beta-silicon nitride, +1.5% biaxial strain in the (0001) plane, other dimensions held | DFT-LDA | strain energy 8.562 meV/atom | average in-plane stress (tensile positive) 8.690 GPa
Ge1 Mg1 S2 in P6₃mc | rVV10 | lowest zone-center optical phonon frequency (negative if imaginary) 19.59 cm-1
Ag2Ga2S3Te in C2 | DFT-LDA | computed band gap 0.6 eV
InB3N2As2 in P3m1 | HSE | cell volume per atom 12 Å³ per atom
barium disulfide in Immm, +3.6% biaxial strain in the (010) plane, other dimensions held | HSE (remark: without LO-TO splitting) | maximum zone-center phonon frequency (no LO-TO splitting) 499 cm-1 [experiment: BaS2 (C2/c): highest zone-centre phonon 474 cm⁻¹ (nanostructure, Raman)]
As4 Ga1 Sb3 in P3̄m1, on the lattice of GaAl3As4 | GGA-PBEsol (remark: without LO-TO splitting) | maximum zone-center phonon frequency (no LO-TO splitting) 247 cm-1
Sc2Se3 in P21/m | HSE | computed minimum direct energy gap 1.709 eV [experiment: Sc2Se3 (Fddd): band gap 2.13 eV]
In1 P1 Sr1 in P3m1 | DFT-LDA | reciprocal of the direction-averaged inverse hole effective mass 0.289 mₑ
Al4 Ga1 In1 P2 Sb4 in Cm | GAM | ΔEf 0.2 eV per atom
Pd1 Pt5 in P4/mmm | PET-OMat-S (machine-learned potential) | cell volume per atom 16 Å³ per atom
Br3 Cl1 H3 I2 Y3 in Cm, on the lattice of Ac3H3I2ClBr3 | r2SCAN+D3(BJ) | avg. NN distance rNN 2.635 Å | ⟨dNN⟩ (Y site, 3-fold coordination) 2.398 Å
Pd1 Rh2 Zn3 in P4/mmm | MACE-MPA-0 (machine-learned potential) | GH 63.87 GPa | Young's modulus E in the Hill approximation 167.6 GPa | elastic modulus C11 199.0 GPa | elastic modulus C12 123.7 GPa | elastic modulus C13 123.3 GPa | elastic modulus C33 200.7 GPa
α-diplatinum silicide | HISS | computed band gap 0.0 eV
stannite Cu₂HgSiTe₄ in I4̄2m | HSE | computed band gap 0.9 eV
ordered LiCl₀.₇₅Br₀.₂₅ in Pm3̄m, +2.4% biaxial strain in the (001) plane, other dimensions held | GGA-PBEsol | strain energy 4.475 meV/atom | average in-plane stress (tensile positive) 1.620 GPa
strontium monosilicide in R3̄m, on the lattice of SrAl | r²SCAN | density of states N(E) averaged over approximately EF ± 0.2 eV 0.574 states/eV per atom | Fermi-surface average of vF 5.767 10⁵ m/s | ħω_p (directional average) 4.591 eV | free-carrier plasma energy in the ab plane 5.537 eV | ⟨ρλ⟩ (orientational average) 16.18 10⁻¹⁶ Ω m² | in-plane ρλ product 11.31 10⁻¹⁶ Ω m²